Simulation summary

PBEsol run on rhombohedral ZnCoO₂ in #166 finished: V/N = 9.4 Å3/atom
MS2 run on GaAlAsSb in I212121 finished: V/N = 25.6 Å3/atom
GFN1-xTB (tight binding) run on trigonal Ge₃Si₂C in #156, +1% biaxial strain parallel to (11-20) finished: V/N = 20.0 Å3/atom
PBE run on cubic Laves phase Ni₂La, +0.5% biaxial strain parallel to (111) finished: V/N = 16.8 Å3/atom [lab value: unstrained Ni2La (Fd-3m): volume = 15.86 Å³/atom (diffraction)]
GFN1-xTB (tight binding) run on CuAu-ordered Ga₂PAs in #115 finished: V/N = 23.2 Å3/atom
LDA run on orthorhombic Ga₃P₂As in #44 finished: V/N = 20.5 Å3/atom
PET-OMat-S (machine-learned potential) run on trigonal MoTiC in #156 finished: V/N = 12.7 Å3/atom
LDA run on tetragonal NbVO₄ in #119 finished: V/N = 11.6 Å3/atom
PBE run on In8N7As in Cm finished: V/N = 17.4 Å3/atom
PBE run on monoclinic PbSiGe₂ in #8, 50% unlike-species pairs, P1 ordering finished: V/N = 27.3 Å3/atom
PBE run on AuCuV2Se4 in P-6m2 finished: V/N = 19.4 Å3/atom
EAM (force field) run on orthorhombic Al₃CuPtTi in #38 (remark: doubtful: it relaxed to a cell whose proportions differ from the given one's by over 8%) finished: V/N = 15.3 Å3/atom
PBEsol run on Heusler SnCuNi₂, uniaxial strain ε = +2.4% along [111] finished: V/N = 13.1 Å3/atom [lab value: unstrained SnCuNi2 (Fm-3m): volume = 13.05 Å³/atom (diffraction)]
MACE-MPA-0 (machine-learned potential) run on Sr2SnTiO6 in I4/m finished: V/N = 12.9 Å3/atom
MACE-MPA-0 (machine-learned potential) run on monoclinic AlGaAs₂ in #8 finished: V/N = 23.6 Å3/atom
PBEsol run on orthorhombic Si₄CGe₃ in #38, uniaxial strain ε = -1.5% along [100] finished: V/N = 18.1 Å3/atom